At the r²SCAN+rVV10 level, AgLaOS (P4/nmm) shows a calculated smallest direct gap of 1.77 eV.
At the r²SCAN+rVV10 level, monoclinic NbO2I (P21/m, monoclinic) shows a ρ_calc of 5.41 g cm⁻³, a ΔE vs. competing phases of -20 meV/atom and a cohesive energy E_c of 5.71 eV per atom.
At the hybrid DFT (HSE06) level, K3NaMo2O8 (P-3m1) shows a formation energy per atom of -2.10 eV per atom.
According to at 0 K, r²SCAN, K3V5O14 (P31m) has a maximum clamped Pockels coefficient r^S of 12.51 pm/V, a clamped Pockels figure of merit n³r maximised over direction of 99.0 pm/V and a maximum ratio of clamped n³r to the dielectric constant in the field direction of 4.34 pm/V.
According to DFT (r2SCAN), orthorhombic Hf2Zr3Ir3H (Cmcm, orthorhombic) has a volume of 17.0 Å3/atom.
According to DFT (r2SCAN), SrScTl2 (Fm-3m) has a magnetization M of 0.00 μB per atom.
According to optB86b-vdW, rhombohedral HgBr (R-3m, rhombohedral) has a volume of 37.4 Å3/atom. Measurements on HgBr (I4/mmm) find a volume of 30.00 Å³/atom (diffraction).
At the DFT (r2SCAN) level, monoclinic Na2Li2HfTe4 (C2/m, monoclinic) shows an electronic part of the relative permittivity (ε_el) of 7.32, a lowest optic-mode frequency ω_opt,min of 51 cm-1, a maximum phonon frequency ω_max at Γ (with NAC) of 373 cm-1, a highest principal index of refraction of 3.07 and a max. principal BEC of Hf of 8.35 e.
At the DFT (r2SCAN) level, tetragonal BiOAt (P4/nmm, tetragonal) shows a clamped-ion permittivity ε_∞ computed with the r2SCAN functional of 8.27.
At the r²SCAN+rVV10 level, rhombohedral Cd2SeI2 (R-3m, rhombohedral) shows a ρ_calc of 6.16 g cm⁻³, a ΔE vs. competing phases of 35 meV/atom and a cohesive energy E_c of 2.34 eV per atom.
At the DFT (r2SCAN) level, tetragonal Rb2CaBiI (P4/nmm, tetragonal) shows a clamped-ion permittivity ε_∞ computed with the r2SCAN functional of 4.28.
At the r²SCAN+rVV10 level, orthorhombic NiZrTe5 (Cmcm, orthorhombic) shows a degree of current spin polarization (negative when minority-spin dominated) of 0.0 %, a root mean square Fermi velocity of 5.48 10⁵ m/s, a lowest plasma frequency ω_p along any direction of 2.35 eV, a ρ_0λ of 24.7 10⁻¹⁶ Ω m², a resistivity–mean free path product along the most favorable axis of 15.1 10⁻¹⁶ Ω m² and a worst-axis ρλ product of 48.6 10⁻¹⁶ Ω m².
According to DFT (r2SCAN), Cs3Rh6Bi2As4 (I4mm) has a volume of 25.8 Å3/atom.
According to hybrid DFT (HSE06), monoclinic Ba2ThMn2As4 (C2/m, monoclinic) has a volume of 27.7 Å3/atom.
According to DFT (PBE), Li4Pb7 (Immm) has a ρ_calc of 8.48 g cm⁻³, a ΔE vs. competing phases of 36 meV/atom, a cohesive energy E_c of 2.62 eV per atom and a DOS(E_F) of 0.39 per eV per atom.
According to r²SCAN+rVV10, monoclinic ordered Sn0.5Ge0.5Te (P21/m, monoclinic) has a ρ_calc of 6.11 g cm⁻³, a ΔE vs. competing phases of 48 meV/atom and a cohesive energy E_c of 3.26 eV per atom.
According to DFT (r2SCAN), rhombohedral In3PTe2 (R3m, rhombohedral) has an electron band mass of 0.15 m_e.
At the hybrid DFT (HSE06) level, orthorhombic NaAlI4 (Pmn21, orthorhombic) shows a calculated smallest direct gap of 4.30 eV.
At the r²SCAN+rVV10 level, ScGa2Cl4F (P4/mmm) shows a magnetization M of 0.00 μB per atom.
According to r²SCAN+rVV10, rhombohedral LiPaO3 (R3c, rhombohedral) has a maximum zone-center phonon frequency without the nonanalytic correction of 755 cm-1, a position of the strongest Raman peak between 120 and 400 cm⁻¹ of 303 cm-1, a Raman efficiency of the most intense line between 120 and 400 cm⁻¹ of 237.1 10⁻⁹ per cm and steradian, a combined scattering efficiency of all Raman peaks from 120 to 400 cm⁻¹ (longitudinal optical phonons omitted) of 278.7 10⁻⁹ per cm and steradian and a Raman area ratio A_peak/A_total (strongest peak within 120–400 cm⁻¹ over full spectrum) of 48 %.
According to DFT (r2SCAN), trigonal PdTe2 (P-3m1, trigonal) has a r2SCAN square-wire resistivity ρ (w = 8 nm, T = 300 K) of 39.9 uOhm cm.
According to DFT (r2SCAN), orthorhombic NaIn2 (Cmcm, orthorhombic) has a phonon-limited resistivity at room temperature along the most conductive direction (r2SCAN) of 23.53 uOhm cm, a maximum-to-minimum directional resistivity ratio from the r²SCAN functional of 4.44, a Ziman resistivity ρ_e-ph at T = 77 K (r²SCAN) of 11.27 uOhm cm, a r2SCAN relative temperature coefficient of the electron-phonon resistivity, d(ln ρ)/dT, at room temperature of 0.337 % per K, a Drude relaxation time at room temperature (r2SCAN) of 5.8 fs and an intraband plasma energy at the r2SCAN level of 4.24 eV.
According to DFT (r2SCAN), tetragonal Ag2PbI4 (I422, tetragonal) has a magnetization M of 0.00 μB per atom.
According to r²SCAN+rVV10, HgZnGeSe4 (I-4) has a formation energy per atom of -0.44 eV per atom.